- tetragonal Mo1 O12 W3 (P4mm, tetragonal): PBE volume per atom 14.3 A^3/atom
- tetragonal Al1 Mn1 (P4/mmm, tetragonal): r²SCAN+rVV10 (remark: not the ground state; doubtful: it relaxed to a cell whose proportions differ from the given one's by over 8%) volume per atom 14.0 A^3/atom
- anatase TiO₂ (I4₁/amd, tetragonal): GFN1-xTB (tight binding) volume per atom 10.2 A^3/atom [measured: volume 11.36 Å³/atom (diffraction)]
- Sc2InAlO6 (R3): PBE volume per atom 11.3 A^3/atom
- Ru4Ir (Cm), +3% uniaxial strain along [010]: MACE-MPA-0 (machine-learned potential) volume per atom 14.2 A^3/atom
- trigonal Ba1 Se2 Zn1 (P3m1, trigonal): PET-MAD-S 1.6 (machine-learned potential) volume per atom 33.8 A^3/atom
- Ga2CO (P-6m2): MACE-MPA-0 (machine-learned potential) volume per atom 12.3 A^3/atom
- orthorhombic Co3 Fe4 Pd1 (Cmmm, orthorhombic): r2SCAN volume per atom 12.1 A^3/atom
- hcp Lu: r2SCAN volume per atom 29.0 A^3/atom [measured: volume 29.69 Å³/atom (diffraction)]
- rhombohedral K2 Nb1 O6 Ta1 (R3m, rhombohedral), -3% (112̄0) biaxial strain: PBE volume per atom 12.7 A^3/atom
- orthorhombic Co2 Fe3 Ni7 (Pmm2, orthorhombic), +3.6% (001) biaxial strain: MACE-MPA-0 (machine-learned potential) volume per atom 11.5 A^3/atom
- Bi (Fm-3m): PET-OMat-S (machine-learned potential) volume per atom 31.2 A^3/atom [measured: Bi (R-3m): volume 35.07 Å³/atom (78 K, diffraction)]